Calculated properties

Crystal & Symmetry & System & Method & Remark & Result & experiment \\
\hline
Cd2Au2AsSb & P3m1 & - & DFT (PBEsol) & doubtful & lattice parameter c 7.804 Å & - \\
NbW$_2$S$_6$ & Cm & in the unit cell of NbW$_2$Se$_6$ & BEEF-vdW & - & electronic DOS in a window of about ±0.2 eV centered on the Fermi energy 0.279 states/eV per atom & - \\
YSc3Sb3Te & Imma & - & DFT (PBEsol) & - & electronic DOS in a window of about ±0.4 eV centered on the Fermi energy 0.353 states/eV per atom; total energy with respect to the Amm2-ordered phase 14.97 meV per atom & - \\
Y$_4$S$_3$O$_4$ & Amm2 & under an applied pressure of 1.5 GPa & hybrid DFT (HSE06) & - & volume 16.5 Å³ per atom & - \\
Y$_5$AgIn$_4$ & P4/mmm & - & DFT (r2SCAN) & - & E$_f$ -0.58 eV atom⁻¹ & - \\
Ni3AuCu2Bi2 & Amm2 & - & DFT (PBEsol) & - & E$_f$ 0.15 eV atom⁻¹ & - \\
MgAg2TeSe4 & Cmmm & - & DFT (r2SCAN) & - & volume 22.5 Å³ per atom & - \\
ordered Ga$_2$Sb$_{1.5}$As$_{3.5}$ & R3 & - & MS0 & doubtful: it includes the strain energy of another functional's geometry & E$_f$ -0.03 eV atom⁻¹ & - \\
Ga$_3$AlSe$_3$S & P3m1 & (0001) in-plane biaxial strain of +1.5% & r2SCAN+D3(BJ) & - & volume 24.3 Å³ per atom & - \\
MgZn$_3$S$_2$Te$_2$ & R3m & - & hybrid DFT (HSE06) & - & calculated band gap 1.42 eV & - \\
bismuth oxysulfide & Pnnm & under an applied pressure of 3 GPa & hybrid DFT (HSE06) & doubtful: the cell's symmetry or starting geometry may have kept it from a lower structure & unit cell dimension a 3.790 Å; lattice constant b 11.81 Å; lattice parameter c 3.790 Å; density 9.433 g/cc; mean NN distance 2.456 Å; smallest first-neighbour distance of sulfur 3.159 Å & Bi2O2S (Pnnm): a = 3.874 Å (X-ray diffraction, on the paper's own axes) \\
InSiO$_3$ & P$\bar{3}$1m & - & DFT (PBEsol) & - & static relative permittivity 8.2 & - \\
HgN$_6$ & P2$_1$/c & (100) in-plane biaxial strain of +1.5% & TPSSh & - & calculated minimum direct band gap 3.363 eV & - \\
Sn$_3$As$_2$Se$_6$ & P$\bar{3}$ & - & DFT (LDA) & - & electronic DOS in a window of about ±0.4 eV centered on the Fermi energy 0.141 states/eV per atom & - \\
Fe$_2$Ni$_3$Pd$_4$ & C2/m & - & DFT (r2SCAN) & - & volume 13.0 Å³ per atom & - \\
MnCoB$_2$ & Pmc2$_1$ & under an applied pressure of 4 GPa & PBEsol+DMFT & - & maximum long-time d-shell magnetic moment in the paramagnetic phase 0.875 μ_B; largest instantaneous d-shell magnetic moment 2.068 μ_B; quasi-particle mass in units of the bare band mass 1.797 & - \\
C$_{20}$F$_{14}$N$_4$ & P$\bar{1}$ & under an applied pressure of 3 GPa & WC & doubtful & harmonic average of the effective mass of holes over crystal directions 5.990 mₑ & - \\
Mg$_4$Sn$_3$S$_7$ & Imm2 & under an applied pressure of 1 GPa & DFT (r2SCAN) & - & volume 20.6 Å³ per atom & - \\
Y2Pd3ZnSi4 & P-4m2 & +2% biaxial strain in the (001) plane, other dimensions held & r2SCAN+D3(BJ) & - & electronic DOS in a window of about ±0.2 eV centered on the Fermi energy 0.283 states/eV per atom; strain-induced change in total energy 11.07 meV per atom; mean in-plane normal stress in the tension-positive convention 5.078 GPa & - \\
In3PAs2 & P-3m1 & - & PBEsol+D3 & - & volume 21.3 Å³ per atom & - \\
cadmium aluminate & Imma & - & hybrid DFT (HSE06) & - & calculated band gap 3.88 eV & - \\
MgRuIrSn & F$\bar{4}$3m & - & M06-SX & - & electronic DOS in a window of about ±0.2 eV centered on the Fermi energy 0.196 states/eV per atom; Fermi velocity averaged over the Fermi surface 12.33 10⁵ m/s & - \\
Ti$_4$C$_2$AsSe & P$\bar{6}$m2 & - & DFT (PBEsol) & - & E$_f$ -1.08 eV atom⁻¹ & - \\
CoGa$_2$SSe$_3$ & P1 & - & DFT (PBEsol) & not the ground state & largest atomic spin magnetic moment 2.042 μ_B & - \\